Ca2SbBr [R-3m] by r2SCAN+rVV10 → atomic volume 31 Å³ per atom
TiNBr [R-3m] by r2SCAN+D4 → formation enthalpy -1.6 eV/atom
RbCeTe2 [R-3m] by r2SCAN → density 4.90 g/cm3, formation energy ΔEcp relative to the most competing phases -144 meV atom⁻¹, atomisation energy per atom 4.02 eV/atom
TiIn [P4/mmm] by isotropic Eliashberg theory in PBEsol → superconducting transition temperature from isotropic Eliashberg theory 0.0 K
K3CoF6 [Fm-3m], gap: own, wavelength: 589, thickness: 500 by r2SCAN with independent particles and r2SCAN's gap → ε∞ (IPA) 2.32
fluorite-type NbH2 [Fm-3m] by anisotropic Eliashberg theory in PBEsol → critical temperature within the anisotropic Migdal–Eliashberg formalism 0.6 K
scheelite-type barium molybdate by r2SCAN → net spin moment 0.0 μB/atom
ZrBeSi [P6_3/mmc] by isotropic Eliashberg theory in PBEsol → superconducting transition temperature from isotropic Eliashberg theory 0.0 K
Rb2AgTaS4 [Fddd] by r2SCAN → ε∞ (r2SCAN) 3.86
La3Ga [P6_3/mmc] by PBE → formation enthalpy -0.3 eV/atom
fluorite-type scandium dihydride by r2SCAN with the coupling to phonons → γ (r2SCAN) 2.07 mJ/(mol K²)
Ca2BiBr [R-3m] by HSE06 → theoretical energy band gap 1.1 eV
Cs2PbF6 [P-3m1] by r2SCAN → density 5.45 g/cm3, formation energy ΔEcp relative to the most competing phases -65 meV atom⁻¹, atomisation energy per atom 3.71 eV/atom
Cs3GaF6 [Fm-3m] by r2SCAN, of the electrons alone, at long wavelengths → optical refractive index 1.500, optical birefringence 0.000
Ba3ZnNb2O9 (barium zinc niobate) [P-3m1] by r2SCAN → formation enthalpy -3.0 eV/atom
half-Heusler YPdSb [F-43m] by r2SCAN+rVV10 → atomic volume 23 Å³ per atom
KLiTe [P6_3/mmc] by G0W0 with spin-orbit coupling → theoretical energy band gap 4.0 eV
ErPtSi [Pnma] by r2SCAN, from the Fermi surface → average Drude plasma frequency 4.22 eV
Tl2CdGeTe4 [I-42m] by r2SCAN+rVV10 → atomic volume 32 Å³ per atom [experiment: volume = 31.08 Å³/atom (175 K, diffraction)]
L12 hafnium trialuminide [Pm-3m] by r2SCAN → atomic volume 17 Å³ per atom
marcasite-type OsP2 [Pnnm] by r2SCAN → atomic volume 15 Å³ per atom [experiment: volume = 14.45 Å³/atom (120 K, diffraction)]
YbNiH3 [Pm-3m] by r2SCAN → net spin moment 0.0 μB/atom
NiHg [Pm-3m], compare: mixture by RPBE against the same mixture → E_RPBE(compound) − E_RPBE(competing-phase mixture) 240 meV atom⁻¹
Au2HfAl [Fm-3m] by PBEsol → formation enthalpy -0.5 eV/atom
Ca3GeN [Pm-3m] by r2SCAN → formation enthalpy -0.9 eV/atom
YOI [C2/m] by r2SCAN+D4, averaged at 300 K → direction-averaged hole mass 1.03 m_0
CaPtSi [P2_1/c] by r2SCAN → atomic volume 20 Å³ per atom
Na2TiF6 (sodium hexafluorotitanate) [P321] by HSE06, on the structure from r2SCAN+rVV10, of the electrons alone, at long wavelengths → HSE06 refractive index 1.418, birefringence Δn calculated with HSE06 0.011 [experiment: refractive index = 1.419 (at 589 nm, middle principal value)]
Ir2ZnB2 [I4/mmm] by r2SCAN → theoretical energy band gap 0.0 eV
Ba2BiBr [R-3m] by r2SCAN+rVV10 → theoretical energy band gap 1.0 eV
Cs2LiLuCl6 [Fm-3m] by r2SCAN+rVV10 → density 4.01 g/cm3, formation energy ΔEcp relative to the most competing phases -27 meV atom⁻¹, atomisation energy per atom 4.08 eV/atom
LiBaSb [P6_3/mmc] by r2SCAN → atomic volume 32 Å³ per atom [experiment: volume = 31.22 Å³/atom (293 K, diffraction)]